DFT results

## AlGaRh2Ti2 in P-6m2, No. 187
DFT-PBEsol results
heat of formation: -0.8 eV atom⁻¹

## RbPaF6 in Cmme
PET-MAD-S 1.6+D3(BJ) (machine-learned potential) results
heat of formation: -3.8 eV atom⁻¹

## TiTaNbN3 in P3m1
PET-OMat-S (machine-learned potential) results
elastic stiffness constant C44: 157.6 GPa
Poisson's ratio (Voigt–Reuss–Hill average): 0.336
longitudinal wave speed c_L in a polycrystal: 6.613 km/s
polycrystalline transverse sound velocity: 3.283 km/s
Debye temperature derived from elastic moduli: 500.9 K
experiment: TiTaNbN3 (alloy, Fm-3m): Debye temperature 673 K (calorimetric, T^3 term of low-temperature heat capacity)

## CuInO in P2_1/m, No. 11
DFT (r2SCAN) results
volume: 17 Å^3/atom